Calculated properties

Calculations on Y2AlAs3 (P-6m2) with PET-MAD-S 1.6 (machine-learned potential) yield a V/N of 23.1 Å³ per atom.
With r2SCAN, we obtain for GaIn$_{5}$N$_{6}$ (P3m1) (-3% [11-20] uniaxial strain) (remark: doubtful: the gap is so narrow that the bands may be crossed or inverted) a calculated electronic band gap of 0.07 eV.
With SevenNet-0 (machine-learned potential), we obtain for tetragonal LaC$_{2}$ (at a pressure of 4 GPa) a lowest q = 0 optical phonon frequency ν$_{opt}$ (minus sign if imaginary) of 200.8 cm-1.
With PET-OMAD-S (machine-learned potential), we obtain for GaInSc$_{4}$N$_{6}$ (Cm) a V/N of 11.1 Å³ per atom.
Calculations on ordered Ta$_{0.5}$Nb$_{0.5}$C (P-6m2) with r2SCAN+SOC yield an average DOS within approximately ±0.2 eV of the Fermi level of 0.420 states/eV per atom and a ⟨v$_{F}$⟩ of 6.218 10⁵ m/s.
Measurements on BaF2 (Fm-3m) find a highest zone-centre phonon of 240.9 cm⁻¹ (fluorite, single crystal, 300 K, Raman spectroscopy). With PBE+D3, we obtain for cubic BaF$_{2}$ (remark: without LO-TO splitting) a highest-frequency Γ mode without LO–TO splitting of 242 cm-1.
Calculations on Sn$_{5}$SbAs$_{6}$ (Cm) (fixed Bi$_{5}$SbAs$_{6}$ cell) with PBE yield an average nearest-neighbor distance of 2.644 Å and a mean bond length between the Sn site and its 6 nearest neighbours of 3.188 Å.
With PBE, we obtain for L12 LaPd3 (Pm-3m) an incompressibility of 108 GPa.
In the lab, unstrained SiC (3C (zinc blende), F-43m) shows a highest zone-centre phonon of 797.5 cm⁻¹ (292 K, FTIR reflectance). Calculations on beta-SiC (biaxially strained by -2% in the (001) plane) with MACE-MPA-0+D3(BJ) (machine-learned potential) (remark: without LO-TO splitting) yield a highest-frequency Γ mode without LO–TO splitting of 783 cm-1.
Calculations on HgCdSTe (R3m) (-1.5% biaxial strain in the (10-10) plane) with LDA yield a total energy per atom referenced to zero strain of 2.486 meV/atom and a half-trace of the in-plane stress tensor (compression negative) of -0.961 GPa.
Calculations on HfVSSe$_{3}$ (P3m1) (-2% [11-20] uniaxial strain) with PBE+D3(BJ) yield a magnetization M of 0.17 Bohr magnetons per atom.
Calculations on CdO (P3$_{2}$21) (fixed HgO cell) with r2SCAN+D3(BJ) yield an average nearest-neighbor distance of 2.307 Å and a mean bond length between the Cd site and its 2 nearest neighbours of 2.307 Å.
With PET-MAD-S 1.6 (machine-learned potential), we obtain for Ga$_{3}$YN$_{4}$ (Pmmm) a formation energy per atom of -0.54 eV per atom.
Calculations on D03 NiFe$_{3}$ (at a pressure of 12 GPa) with r2SCAN yield a calculated electronic band gap of 0.00 eV.
With PBEsol, we obtain for Ru2SnSeS2 (Pc) (+3% uniaxial strain along [010], other dimensions held) a calculated electronic band gap of 0.00 eV.
Calculations on NiRuGe$_{4}$ (R-3m) with PBEsol yield a V/N of 16.0 Å³ per atom.
Calculations on AlBN$_{2}$ (P-4m2) ([100], [001] shear strain component = +1.2%) with PBE yield a calculated electronic band gap of 3.06 eV.
Calculations on Sn$_{2}$Au$_{3}$Pd$_{3}$ (R-3m) with PBE yield a crystal density of 13.15 g/cm3, an average nearest-neighbor distance of 2.778 Å, a unit-cell parameter a of 4.596 Å, a lattice constant c of 23.76 Å and an average first-shell bond length around the Au site of 3.046 Å.
Calculations on InAgRb$_{4}$H$_{8}$ (Cmmm) with PET-OMAD-S (machine-learned potential) yield a lowest q = 0 optical phonon frequency ν$_{opt}$ (minus sign if imaginary) of -454.9 cm-1.
Calculations on AlGaNP (P3m1) (biaxially strained by +2% in the (0001) plane) with LDA yield a lowest q = 0 optical phonon frequency ν$_{opt}$ (minus sign if imaginary) of 115.9 cm-1.
Calculations on Ni$_{3}$CoHf$_{2}$Si$_{4}$ (C222) with PET-OMat-S (machine-learned potential) yield an incompressibility of 177 GPa.
Calculations on In$_{2}$YN$_{3}$ (C2/c) (biaxially strained by -3% in the (001) plane) with PBEsol (remark: doubtful) yield a directional harmonic mean hole mass ⟨1/m$_{h}$*⟩⁻¹ of 0.664 m₀.
With HSEsol, we obtain for CrSr$_{2}$N$_{3}$ (P-1) a calculated electronic band gap of 1.91 eV.
When unstrained Mo3KS3 (P63/m) is measured, a = 8.76, c = 4.42 Å. With PBEsol, we obtain for Mo$_{3}$KS$_{3}$ (P6$_{3}$/m) (biaxially strained by -1% in the (0001) plane) a unit-cell parameter a of 8.640 Å, a lattice constant c of 4.399 Å, a crystal density of 4.941 g/cm3, an average nearest-neighbor distance of 2.580 Å, a minimum distance from S to its nearest neighbors of 2.457 Å and a maximum first-shell bond length around sulfur of 2.563 Å.